{"compound": "Cu₁₆Si₁₁O₂₄", "space_group": "P-4, No. 81", "method": "r2SCAN", "volume [Å³/atom]": 13.8}
{"compound": "Mn2FeMoO6", "space_group": "P1", "method": "r2SCAN+U", "volume [Å³/atom]": 11.2}
{"compound": "layered perovskite Ca₃Ti₂O₇", "method": "r2SCAN", "volume [Å³/atom]": 11.9}
{"compound": "CsKO", "space_group": "P4/nmm", "method": "r2SCAN", "volume [Å³/atom]": 24.4}
{"compound": "LiCaHg2", "space_group": "Fm-3m", "method": "r2SCAN", "volume [Å³/atom]": 23.1}
{"compound": "anti-CdCl2-type dicesium oxide", "method": "r2SCAN+rVV10", "volume [Å³/atom]": 31.9, "experiment": "volume = 33.10 Å³/atom (diffraction)"}
{"compound": "SrMgZn₄P₄", "space_group": "C2/m, No. 12", "method": "r2SCAN", "volume [Å³/atom]": 19.0}
{"compound": "SiHF", "space_group": "Pnma", "method": "r2SCAN+rVV10", "volume [Å³/atom]": 14.0}
{"compound": "Mg₂Cd₂Nb₂O₉", "space_group": "P-3c1, No. 165", "method": "r2SCAN+rVV10", "volume [Å³/atom]": 11.8}
{"compound": "Li₃PtSi", "space_group": "R3m, No. 160", "method": "PBE", "volume [Å³/atom]": 13.9}
{"compound": "HfCoSi", "space_group": "Pnma, No. 62", "method": "r2SCAN", "volume [Å³/atom]": 14.3}
{"compound": "Tc₂RuP₄", "space_group": "C2/m, No. 12", "method": "r2SCAN", "volume [Å³/atom]": 14.1}
{"compound": "NaLiSbBr₄", "space_group": "I-4m2, No. 119", "method": "r2SCAN+rVV10", "volume [Å³/atom]": 27.8}
{"compound": "molybdenum sulfoselenide (MoSeS)", "space_group": "R3m, No. 160", "method": "r2SCAN+rVV10", "volume [Å³/atom]": 19.4}
{"compound": "PrRe2B2", "space_group": "Fddd", "method": "r2SCAN", "volume [Å³/atom]": 15.6}
{"compound": "hexagonal europic chloride", "method": "r2SCAN+rVV10", "volume [Å³/atom]": 24.6}